When CoAl<sub>2</sub>O<sub>4</sub> spinel is calculated with optB88-vdW, the maximum local spin moment is 2.543 μB. Experiment gives CoAl2O4 (Fd-3m) an ordered moment of 1.9 μB (spinel, for Co, 3 K, neutron powder diffraction).

When spinel MgFe<sub>2</sub>O<sub>4</sub> is calculated with PBE+U (remark: not the ground state), the maximum local spin moment is 4.319 μB. In experiments on it, the ordered moment is 3.89 μB (spinel, for Fe, Fe3+ on tetrahedral A site, 14 mol% Mg on A sites, neutron diffraction).

When K2MnSe2O7 (P-421m) is calculated with PBE+U, the maximum local spin moment is 4.580 μB.

We ran GGA-PBEsol on CoZnO2 (P3m1) (+2.4% biaxial strain in the (0001) plane, other dimensions held) and found that its maximum local spin moment is 2.525 μB, its total energy per atom referenced to zero strain is 11.26 meV per atom and its average in-plane stress (tensile positive) is 6.755 GPa.

When rhombohedral Mn<sub>2</sub>ZrTiO<sub>6</sub> (manganese zirconium titanium oxide) (R3) is calculated with optB86b-vdW+U (remark: not the ground state), the maximum local spin moment is 4.608 μB.

When half-Heusler ErNiSb (F-43m) is calculated with SCAN, the maximum local spin moment is 3.054 μB.

We ran r²SCAN on monoclinic Rb<sub>2</sub>K<sub>2</sub>Ni<sub>2</sub>O<sub>5</sub> (rubidium potassium nickel oxide) (P2<sub>1</sub>/c) and found that its maximum local spin moment is 1.730 μB.

When trigonal PbAl<sub>2</sub>TiO<sub>6</sub> (lead aluminum titanium oxide) (P-3m1) is calculated with GGA-PBE (remark: doubtful), the maximum local spin moment is 0.224 μB.

We ran r2SCAN+rVV10 on VCr2AlO6 (R3) (-2% biaxial strain in the (0001) plane) (remark: not the ground state) and found that its maximum local spin moment is 2.441 μB.

We ran r²SCAN on cubic AgCoF<sub>4</sub> (silver cobalt fluoride) (P2<sub>1</sub>3) and found that its maximum local spin moment is 3.030 μB.

When rhombohedral Mn<sub>3</sub>SeO<sub>6</sub> (R3) is calculated with GGA-PBE, the maximum local spin moment is 4.409 μB.

When Au2VO3 (C2/c) is calculated with r²SCAN, the maximum local spin moment is 0.410 μB.

We ran PW91 on trigonal EuCdZnP<sub>2</sub> (europium cadmium zinc phosphide) (P3m1) ((11-20) biaxial strain, ε = +1.5%) and found that its maximum local spin moment is 6.742 μB.

We ran r²SCAN on orthorhombic BaMnF<sub>6</sub> (barium manganese fluoride) (Cmme) and found that its maximum local spin moment is 3.060 μB.

We ran r²SCAN on orthorhombic CsNaMnO<sub>2</sub> (cesium sodium manganese oxide) (Cccm) and found that its maximum local spin moment is 4.330 μB.

We ran PBE+U on RbGd2CuS4 (Cmcm) and found that its maximum local spin moment is 6.860 μB.

We ran GGA-PBEsol on rhombohedral MnCdTe<sub>2</sub> (manganese cadmium telluride) (R3m) (external pressure of 2 GPa) (remark: not the ground state) and found that its maximum local spin moment is 4.225 μB.

We ran GGA-PBE on trigonal MoReS<sub>3</sub>Se (P3m1) (+3.6% (0001) biaxial strain, out-of-plane dimension fixed) and found that its maximum local spin moment is 0.499 μB.

We ran PBE+U on orthorhombic Fe<sub>2</sub>GeO<sub>5</sub> (Cmc2<sub>1</sub>) and found that its maximum local spin moment is 4.240 μB.

When rhombohedral Mn<sub>4</sub>Co<sub>11</sub>Ge<sub>5</sub> (manganese cobalt germanide) (R-3m) is calculated with GGA-PBE, the maximum local spin moment is 3.080 μB.

When rhombohedral NaCrSe<sub>2</sub> (sodium chromium selenide) (R-3m) ((0001) biaxial strain, ε = +1%) is calculated with LDA, the maximum local spin moment is 2.894 μB, the total energy per atom referenced to zero strain is 1.423 meV per atom and the average in-plane stress (tensile positive) is 1.210 GPa. In experiments on unstrained NaCrSe2 (R-3m), the ordered moment is 2.36 μB (for Cr, powder neutron diffraction).

We ran r²SCAN on monoclinic Rb<sub>2</sub>CoTe<sub>2</sub>O<sub>6</sub> (C2/m) and found that its maximum local spin moment is 2.710 μB.

When cubic SrCr<sub>3</sub>Bi<sub>4</sub>O<sub>12</sub> (strontium chromium bismuth oxide) (Im-3) is calculated with r²SCAN, the maximum local spin moment is 3.470 μB.

When cubic perovskite LaCoO<sub>3</sub> (external pressure of 3 GPa) is calculated with r²SCAN, the maximum local spin moment is 0.001 μB.

When lacunar spinel V<sub>4</sub>GaS<sub>8</sub> (F-43m) (+1.2% [001] uniaxial strain) is calculated with LDA, the maximum local spin moment is 1.203 μB. In experiments on V4GaS8 (R3m), the ordered moment is 0.3 μB (for V, the larger of two sites' moments, at 1.5 K, by neutron diffraction, on a powder).

We ran GGA-PBE on tetragonal Fe-Ru-Ni compound Fe<sub>2</sub>RuNi (P4/mmm) (remark: not the ground state) and found that its maximum local spin moment is 2.641 μB.

When tetragonal SrLu<sub>2</sub>MnF<sub>10</sub> (strontium lutetium manganese fluoride) (I4/mmm) is calculated with r²SCAN, the maximum local spin moment is 4.640 μB.

When VSeTe (P-3m1) is calculated with PBE+D3(BJ), the maximum local spin moment is 0.858 μB.

When orthorhombic NaMnVO<sub>4</sub> (sodium manganese vanadium oxide) (Pnma) is calculated with r²SCAN, the maximum local spin moment is 4.490 μB.

We ran rSCAN on monoclinic Li<sub>7</sub>Mn<sub>4</sub>IrO<sub>12</sub> (lithium manganese iridium oxide) (C2) and found that its maximum local spin moment is 3.645 μB.

We ran HSE03 on a free-standing 2D crystal of VMoO<sub>5</sub> (vanadium molybdenum oxide) (+2% in-plane uniaxial strain perpendicular to the shortest lattice vector) (remark: doubtful) and found that its maximum local spin moment is 0.647 μB.

We ran GGA-PBE on BaMn2Al9 (C2/c) and found that its maximum local spin moment is 2.310 μB.